First-principles data

crystal & symmetry & functional & atomic volume [Å³ per atom] & measured \\
\hline
Th8PaNi18Ir27 & #191 & r2SCAN & 16 & - \\
Nb2MnB2 & #127 & r2SCAN & 12 & - \\
La2HfO4 & #55 & r2SCAN & 15 & - \\
Ta2MnCoRu4 & #123 & r2SCAN & 14 & - \\
DyYbHf & #149 & r2SCAN & 30 & - \\
S & #5 & rev-vdW-DF2 & 28 & S (Fddd): volume 25.32 Å³/atom (diffraction) \\
Mn2NiGa & P4/nmm & r2SCAN & 13 & - \\
Y2MgMoO6 & Pmmn & r2SCAN & 13 & - \\
Sr2YPbN & P4/mmm & r2SCAN+rVV10 & 26 & - \\
Ba2Mn2Fe7AlO16 & P2 & r2SCAN+U & 13 & - \\
FeSc2GaO6 & Pna21 & r2SCAN+U & 11 & - \\
TiGa2Sn2 & Fmmm & r2SCAN & 23 & - \\